DFT results

Within GGA-PBEsol, BeHgPb2As4 (space group I-42m) is found to have an atomic volume of 26.0 Å^3/atom.

Within vdW-DF2, trigonal Pb2SSe2Sn (space group P-3m1) (under biaxial strain of +1% in the (10-10) plane) is found to have an atomic volume of 31.9 Å^3/atom.

Cd2SeS (space group Cmmm) was studied in Stillinger-Weber (force field), where its atomic volume equals 28.7 Å^3/atom.

As measured, S2Ti (C2/m) at ambient pressure has a volume of 39.12 Å³/atom (diffraction). Within PET-MAD-S 1.6 (machine-learned potential), tetragonal S2Ti (space group P4_2/mnm) (at 6 gigapascals) is found to have an atomic volume of 18.3 Å^3/atom.

tetragonal AlGeTi4 (space group I422) was studied in r²SCAN+SOC, where its atomic volume equals 16.5 Å^3/atom.

In experiments on Mg2O4Si (Pnma), the volume is 10.37 Å³/atom (295 K, diffraction). Within MACE-MPA-0 (machine-learned potential), orthorhombic Mg2O4Si (space group Imma) is found to have an atomic volume of 10.0 Å^3/atom.

Within PET-OMat-S (machine-learned potential), orthorhombic MoN3Y (space group Ama2) (under biaxial strain of -0.75% in the (010) plane) is found to have an atomic volume of 14.7 Å^3/atom.

rhombohedral Cu5Ge (space group R32) was studied in LDA, where its atomic volume equals 11.5 Å^3/atom.